Crystal  Space group  System  Functional  Remark  Result  measured
chalcopyrite copper gallium sulfide  -  -  HSE06  -  calculated band gap 2.15 eV  band gap 2.53 eV (chalcopyrite, 298 K, direct)
CsMo3O9  C2/m, #12  -  r2SCAN  -  calculated least direct gap 0.82 eV  -
Hf7SiO16  P1, #1  Mn replacing Hf  the study of a defect (r²SCAN, against HSE06's band edges)  -  defect's formation energy in mid-gap, under the growth that favours it 0.12 eV  -
LaYSc2Te6  P21/m  -  r²SCAN+rVV10  -  volume 30.9 Å³ per atom  -
copper(II) tantalate  P42/mnm, #136  (210)-oriented surface  r2SCAN  may be polar  surface energy 1.15 J/m²  -
BaAu4Sn12  Im-3  (310) surface  r2SCAN  -  surface energy 0.68 J/m²  -
Ru5Ir7  Cm, #8  (31-3)-oriented surface  BEEF-vdW, on RPBE's structures  -  adsorption energy of H by BEEF-vdW -0.42 eV; adsorption energy of S by BEEF-vdW -2.43 eV; adsorption energy of H less that of S by BEEF-vdW 2.01 eV  -
Ta2Ni3  P4/nmm, #129  (110)-oriented surface  r2SCAN  -  adsorption energy of whole CH4 in r2SCAN -0.23 eV  -
K2ZnSiO4  Pca21  -  HSE06  -  calculated band gap 5.47 eV  -
ReFeSi  Pm, #6  -  r2SCAN  the magnetic order is undecided  largest atomic moment 2.65 μB; magnetisation 0.30 T; size of the spin polarisation at Fermi level 27 %  -
Hg3InI4  Cmcm, #63  neutral I monovacancy, I-rich  r²SCAN+rVV10  -  formation energy 1.45 eV  -
YZrPd6  P4/mmm, #123  -  r2SCAN  -  shear modulus 75 GPa; Young's modulus 194 GPa  -
TmBiO3  R3c, #161  -  HSE06  4f levels left out  calculated least direct gap 4.47 eV  -
Nb36CrSi23  Pmm2, #25  -  r2SCAN  -  shear modulus 120 GPa; Young's modulus 299 GPa  -
epsilon1-copper germanide  Pmmn, #59  -  r²SCAN+rVV10  -  mean surface energy of the equilibrium shape 1.415 J/m²; flatness of the equilibrium shape 1.01; elongation of the equilibrium shape 1.06; sphericity of the equilibrium shape 0.94; formation energy of a 5 nm particle 0.138 eV per atom  -
CuNi2Te4  Fd-3m, #227  -  HSE06  -  calculated band gap 0.00 eV  -
YSGG  Ia-3d, #230  (100)-oriented surface  r2SCAN  may be polar  surface energy 2.10 J/m²  -
SrCuN  Pnma, #62  -  r2SCAN  -  shear modulus 37 GPa; Young's modulus 95 GPa  -
rhombohedral lanthanum oxyfluoride  -  -  r²SCAN+rVV10  -  volume 15.8 Å³ per atom  volume 15.96 Å³/atom (diffraction)
GaGe2Sb  I-42d, #122  -  r²SCAN+rVV10  -  density 5.44 g/cm³; energy above competing phases 111 meV/atom; cohesive energy 3.48 eV/atom  -
TeSe4  Cc, #9  (110)-oriented surface  r²SCAN+rVV10  -  surface energy 0.19 J/m²  -
Sc2VIr5B2  P4/mbm, #127  -  r2SCAN  -  shear modulus 121 GPa; Young's modulus 314 GPa  -
Ir3Si5  P21/c, #14  -  HSE06  -  calculated band gap 1.50 eV  band gap 1.2 eV (direct, optical)
Cu3In3O8  P21/c, #14  (001)-oriented surface  r2SCAN  -  ionization potential 5.80 eV  -